IrPtPd2Si4 [Pm], substitutional cadmium impurity at the palladium site (next to 2 Pd, 2 Pt and 6 Si), doped with 25% cadmium / r2SCAN / unit-cell edge length a 5.606 Å / lattice constant b 3.598 Å / unit-cell parameter c 6.048 Å / average distance from the dopant site to its 10 nearest neighbors 2.768 Å / change in average atomic volume 3.646 %
Sc2InN3 [I4/mmm], (110) surface plane, film 9.1 angstroms in thickness / PBEsol / average nearest-neighbour interatomic distance 2.198 Å / film thickness t from the outermost nuclear positions 6.917 Å / shortest interatomic distance 2.152 Å
Fe4Ni, thin film exposing the (100) face, ≈12-Å-thick layer, film plane {211} in the underlying cubic frame, outermost Fe exchanged for Ru / PBEsol / average nearest-neighbour interatomic distance 2.404 Å / thickness d from the bottommost to the topmost atom 10.48 Å / distance from a substituted site to the nearest host atom in the film 2.421 Å
K2BiSbO6 [R3] / PBE / cell volume per atom 17 Å3/atom
monoclinic zirconium(IV) oxide, (010) surface plane, film 10.4 angstroms in thickness / WC / calculated energy gap 2.5 eV [lab value: bulk ZrO2 (P21/c): band gap = 5.5 eV]
ordered Zr0.6Ti0.4N [C2/m] / PBE / shortest interatomic distance 2.159 Å
Ir7Pt [Cmmm], neutral missing platinum atom, 32 atoms/cell / LDA / mean density of states in a window of roughly ±0.4 eV centred on E_F 1.046 states/eV per atom
Nb2CO [P-6m2], (11-20) surface plane, film 4.5 angstroms in thickness / LDA / calculated energy gap 0.0 eV